Computed values

A neutral Ba-site vacancy (VBa) in BaSeS [Cmcm] (supercell of 30 atoms) was studied in mTASK, where its computed widest DOS gap near the Fermi level EF equals 2.110 eV and its computed HOMO-LUMO energy gap ΔEHL equals 0.000 eV.
CoNi2RuCu3 [Imm2] was studied in OFR2, where its total magnetic moment per atom equals 0.45 μ_B/atom.
A neutral Se vacancy (site 4 of 6) in Hg4SiSe6 [Cc] (44-atom cell, from the pure elements) was studied in LDA (remark: doubtful: it includes the strain energy of another functional's geometry), where its defect formation enthalpy ΔHf equals 1.54 eV.
Pt2Se3Te [Pm] was studied in r²SCAN, where its DOS near EF (about ±0.4 eV) equals 0.276 states/eV per atom.
CsK2AsO4 [I-42m] was studied in SevenNet-l3i5 (machine-learned potential), where its C44 equals 13.09 GPa, its VRH Poisson's ratio equals 0.349, its vL (polycrystal) equals 3.603 km/s, its vt (polycrystal) equals 1.736 km/s and its θD from elastic constants equals 209.8 K.
A neutral Rh-on-Al antisite (site 1 of 2) in RhNiAl2 [P4/mmm] (24-atom cell) was studied in vdW-DF3-opt1 (remark: doubtful: the average over energy may be far from the value at the Fermi level itself, and can even change the other way), where its DOS near EF (about ±0.4 eV) equals 0.508 states/eV per atom.
a lanthanum niobate(010) slab [Cmc21] (slab thickness = 14.6 Å) was studied in HSEsol, where its ionisation energy equals 7.22 eV.
A neutral S self-interstitial (S_i) in LaAuS2 [Pmma] (relative to the pure elements, supercell of 32 atoms) was studied in r²SCAN, where its defect formation enthalpy ΔHf equals 0.60 eV.
a Sr2OsH6(110) slab [Fm-3m] (slab thickness = 10.7 Å) was studied in HSE06, where its computed lowest direct bandgap equals 2.653 eV.
Within MS0, substitutional Ge on the Bi site (GeBi) in Ba3ScBi2O9 [P-3m1] (substitution level 1/4) is found to have a DOS near EF (about ±0.4 eV) of 0.070 states/eV per atom.
Within GGA-PBEsol, a silver ferrite(001) slab [C2/c] (slab thickness = 5.0 Å) is found to have a computed Eg of 0.00 eV. In the lab, bulk AgFeO2 (3-layer polytype, R-3m) shows an optical gap of 1.82 eV (powder, diffuse reflectance).
a La2Cu3Al(10-10) slab [P63/mmc] (slab thickness = 4.8 Å) was studied in HSE06, where its computed Eg equals 0.00 eV.
Within GGA-PBEsol, a 4H-germanium(10-11) slab (H-passivated thin film, t = 4.2 Å) is found to have a slab thickness between the outermost non-H nuclei of 3.881 Å and a minimum interatomic distance excluding H atoms of 2.431 Å.
ZnIn2VO6 [P1] was studied in PBEsol+U, where its highest spin magnetic moment among all atomic sites equals 1.014 μB.
A neutral Cd-site vacancy (VCd) in wurtzite-stannite Li2CdGeS4 (relative to the pure elements, supercell of 32 atoms) was studied in LDA (remark: doubtful: it includes the strain energy of another functional's geometry), where its defect formation enthalpy ΔHf equals 4.56 eV.
a Sr6GeN2(010) slab [C2/m] (slab thickness = 10.5 Å) was studied in PET-OMAD-S (machine-learned potential), where its E_surf equals 0.28 J/m².
Within HSE06, a Mn2CoSn(110) slab [F-43m] (slab thickness = 6.3 Å) (remark: doubtful) is found to have a spin polarization near the Fermi level of 41.48 %.
Substitutional Zn on the Mg site (ZnMg) (site 1 of 2) in MgHgS2 [P1] (substitution level 1/8) was studied in PET-OMAD-S (machine-learned potential), where its ΔE_sub equals 1.23 eV.
Within BEEF-vdW, a Pt4Zn3Ga(100) slab [I4/mmm] (slab thickness = 10.0 Å) is found to have a DOS near EF (about ±0.2 eV) of 0.387 states/eV per atom.
Substitutional Ge on the B site (GeB) (site 2 of 6) in AlB6N4P3 [R3m] (Ge doping level: 16.7%) was studied in LDA, where its computed HOMO-LUMO energy gap ΔEHL equals 0.000 eV.
Within GGA-PBEsol, ZrSbSe [Immm] is found to have a volume per atom of 22.6 Å3/atom.
A neutral Sn-site vacancy (VSn) in ScZnSn [Pnma] (supercell of 24 atoms) was studied in HSE06, where its DOS near EF (about ±0.4 eV) equals 0.413 states/eV per atom.
Within PET-OMat-S (machine-learned potential), a neutral Cs interstitial in CsLiMgS2 [I-4m2] (25-atom cell, from the pure elements) is found to have a defect formation enthalpy ΔHf of 2.30 eV.
The (110) surface of Co5Ga4Al [P4/mmm] (4.0 Å film) was studied in HSEsol, where its total magnetic moment per atom equals 0.83 μ_B/atom.